DFT results

Compound  Symmetry  System  measured  Theory  Remark  Result
Sr3Fe2O5  #71  -  -  r²SCAN+U  -  volume 15 Å³ per atom
V2Si2O7  P-1  -  -  HSE06, on the structure from r²SCAN+U  -  electronic permittivity in HSE06 3.54
Mg2AuInS4  #8  -  -  MPB, on r²SCAN with the gap of HSE06  -  least pitch of two waveguides at 1310 nm 1496 nm
Ti3Ni4P4  Pm  (100) surface, no spin  -  DFT (r2SCAN)  -  surface energy 1.7 J/m²
V12O29  #12  -  -  r²SCAN+U  -  shear modulus 43 GPa; Young's modulus 111 GPa
CuBe2GaS4  #82  temperature: 300  -  hybrid DFT (HSE06)  -  lattice thermal conductivity along c at 300 K by the Boltzmann equation in HSE06 15.12 W/(m K)
Sc4TiN5  #139  (112) surface  -  DFT (r2SCAN)  -  surface energy 1.6 J/m²
Cu2MgSiTeS3  Cm  -  -  Boltzmann equation in r²SCAN  -  share of the lattice thermal conductivity that is tunnelling between modes at 300 K by the Boltzmann equation in r2SCAN 3.08 %; ratio of the best direction's lattice thermal conductivity to the worst's at 300 K by the Boltzmann equation in r2SCAN 1.20; lattice thermal conductivity in its worst direction at 300 K by the Boltzmann equation in r2SCAN 4.00 W/(m K); mean width of the phonons, as a share of their frequency, at 300 K by the Boltzmann equation in r2SCAN 3.21 %; mean lattice thermal conductivity in r2SCAN at 300 K 4.53 W/(m K)
NaCd2  P6/mmm  (10-12) surface  -  DFT-PBEsol  -  surface energy 0.5 J/m²
magnesium sulfide  #216  -  MgS (Fm-3m): highest zone-centre phonon 240 cm⁻¹ (infrared spectroscopy)  r²SCAN+rVV10  without LO-TO splitting  top optical phonon 340 cm⁻¹
In2O(PO4)  #2  -  -  DFT (r2SCAN)  -  lattice thermal conductivity along a at 300 K by the Boltzmann equation in r2SCAN 3.72 W/(m K); lattice thermal conductivity along b at 300 K by the Boltzmann equation in r2SCAN 4.50 W/(m K); lattice thermal conductivity along c at 300 K by the Boltzmann equation in r2SCAN 3.16 W/(m K); free path beyond which half of the heat is carried at 300 K by the Boltzmann equation in r2SCAN 34.4 nm; mean lattice thermal conductivity with one isotope of each element at 300 K by the Boltzmann equation in r2SCAN 3.80 W/(m K); share of the heat-carrying phonons' scattering that is by four-phonon collisions at 300 K by the Boltzmann equation in r2SCAN 8.6 %
double perovskite Ba2InSbO6  -  -  -  AMSET (on r²SCAN's bands)  -  mobility of electrons in the photodiode 141.2 cm²/(V s); mobility of holes in the photodiode 4.8 cm²/(V s)